NpPd3 (Pm-3m): theory against experiment

Lattice constant a
- experiment: 4.095 Å (diffraction)
- calculated, GGA-PBEsol: 4.076 Å

Volume
- experiment: 17.17 Å³/atom (diffraction)
- calculated, GGA-PBEsol: 16.93 Å³/atom
- calculated, r²SCAN: 17.56 Å³/atom
- calculated, MACE-MPA-0 (machine-learned potential): 17.68 Å³/atom
- calculated, GGA-PBE: 17.89 Å³/atom